We ran r2SCAN+D3(BJ)-ATM on Ge$_2$H$_4$O$_2$SSe (Pc) (pressurized to 4 GPa) and found that its calculated smallest direct gap is 3.131 eV.
When Mg$_2$HgS$_2$Te (I$\bar{4}$m2) (constrained to the Cd$_2$HgS$_2$Te lattice) is calculated with HSE06, the calculated smallest direct gap is 1.800 eV.
When PbNb$_2$O$_2$F$_8$ (P$\bar{1}$) is calculated with HSE06, the calculated smallest direct gap is 5.569 eV.
We ran LDA on ordered Hg$_{0.2}$Zn$_{0.8}$Te (R3m) and found that its calculated smallest direct gap is 0.290 eV.
We ran HSE06 on Zr$_2$SnSe$_6$ (C2/m) and found that its calculated smallest direct gap is 1.339 eV and its hole mass (harmonic mean over directions) is 0.423 m_e.
We ran HSE06 on Sr$_3$WO$_6$ (C2/m) (+2% equibiaxial strain in (010), other strain components zero) and found that its calculated smallest direct gap is 4.557 eV, its hole mass (harmonic mean over directions) is 2.472 m_e, its energy relative to the unstrained cell is 9.060 meV/atom and its mean in-plane stress, positive in tension is 4.900 GPa.
When pseudobrookite-type Ga$_2$TiO$_5$ is calculated with r²SCAN, the calculated smallest direct gap is 3.456 eV.
We ran evGW0@r2SCAN on Ca$_4$HgTe$_4$S (Immm) and found that its calculated smallest direct gap is 1.822 eV.
When Ti$_3$Ni$_3$PtAs$_4$ (Cm) is calculated with GW (G₀W₀@r2SCAN), the calculated smallest direct gap is 1.181 eV.
We ran BEEF-vdW on ordered Zr$_{0.75}$Ti$_{0.25}$S$_2$ (Cmmm) and found that its calculated smallest direct gap is 0.370 eV.
We ran PBEsol on ordered Fe$_2$Si$_{1.5}$Ge$_{1.5}$ (C222) and found that its calculated smallest direct gap is 0.148 eV.
When AgAlSiTe4 (I-4) (+2.4% uniaxial strain along [001], other dimensions held) is calculated with SCAN+rVV10, the calculated smallest direct gap is 1.830 eV.
When Ba$_3$Bi$_2$As$_4$ (C2/c) is calculated with TASK, the calculated smallest direct gap is 1.139 eV.
When ScTaO$_4$ (Cmmm) (+2% axial strain in the [010] direction) is calculated with B3LYP, the calculated smallest direct gap is 4.149 eV.
When SnS$_2$ (R$\bar{3}$m) (+1.5% equibiaxial strain in (10$\bar{1}$0)) is calculated with vdW-DF, the calculated smallest direct gap is 1.726 eV. In experiments on unstrained SnS2 (CdI2 type, P-3m1), the smallest direct gap is 2.88 eV (single crystal, forbidden direct transitions, optical absorption).
When CSe$_2$ (P4$_2$/mnm) (pressurized to 1.5 GPa) is calculated with HSE06, the calculated smallest direct gap is 2.486 eV.
When SrCaV$_2$O$_7$ (C2) is calculated with r2SCANh, the calculated smallest direct gap is 4.827 eV.
When Ta4Os2NiPdSn4 (I-4) (+3% biaxial strain in the (001) plane) is calculated with r2SCAN0+SOC, the calculated smallest direct gap is 1.926 eV.
When MgCdPbHgSe$_4$ (I$\bar{4}$) (pressurized to 6 GPa) is calculated with vdW-DF2, the calculated smallest direct gap is 1.462 eV.
When Ga$_4$AlAs$_2$Sb$_3$ (Imm2) (-2% equibiaxial strain in (100)) is calculated with HSE06, the calculated smallest direct gap is 0.919 eV, the energy relative to the unstrained cell is 9.409 meV/atom and the mean in-plane stress, positive in tension is -2.799 GPa.
We ran WC on In$_2$Al$_3$PAs$_4$ (Imm2) (+3% equibiaxial strain in (001)) and found that its calculated smallest direct gap is 0.912 eV.
We ran evGW0@r2SCAN on BaCaAg2Te2F2 (P4mm) (on the lattice of BaSrAg2Te2F2) and found that its calculated smallest direct gap is 2.406 eV.
When Mg$_5$ZnSe$_3$Te$_3$ (P3m1) is calculated with TPSSh, the calculated smallest direct gap is 2.503 eV.
When AgSbSeS (R3m) is calculated with v2-sregTM (remark: doubtful: the gap is so narrow that the bands may be crossed or inverted), the calculated smallest direct gap is 0.946 eV.
When Cs3SbO4 (Imm2) is calculated with LDA+U, the calculated smallest direct gap is 2.613 eV.
When Ba$_3$GeO (Pnma) ([001]–[100] shear strain: +1.2%) is calculated with evGW0@PBEsol, the calculated smallest direct gap is 0.440 eV. Measurements on Ba3GeO (Pnma) find an optical gap of 0.58 eV (at an unstated temperature, by diffuse reflectance, on a polycrystal).
We ran r2SCAN+D3(BJ) on In$_4$Ga$_4$Se$_7$Te (P3m1) and found that its calculated smallest direct gap is 0.552 eV.
We ran rVV10 on C8H16N2O8S2 (P-1) (at 2 GPa) and found that its calculated smallest direct gap is 2.988 eV.
When TeS (P1) (pressurized to 2 GPa) is calculated with r²SCAN (remark: doubtful: it relaxed to a cell whose proportions differ from the given one's by over 8%), the calculated smallest direct gap is 1.188 eV.
We ran HSE06 on CdIn$_2$O$_4$ (R3m) and found that its calculated smallest direct gap is 1.916 eV, its shear modulus (Hill average) is 50.49 GPa, its Young's modulus (Hill average) is 136.0 GPa, its elastic constant C11 is 228.9 GPa, its elastic constant C12 is 114.1 GPa and its elastic constant C13 is 103.8 GPa.
When RuO$_4$ (C2/c) is calculated with GW (G₀W₀@PBEsol), the calculated smallest direct gap is 4.844 eV.
We ran LDA on C$_8$H$_4$I$_2$O$_2$ (C2/c) (constrained to the C$_8$H$_4$Br$_2$O$_2$ lattice) and found that its calculated smallest direct gap is 3.420 eV.